Simulation summary

When RbN3 (R-3m) is calculated with DFT-PBEsol, the incompressibility is 16 GPa. In experiments on RbN3 (I4/mcm), the bulk modulus is 18.4 GPa (295 K, in-situ high-pressure X-ray diffraction).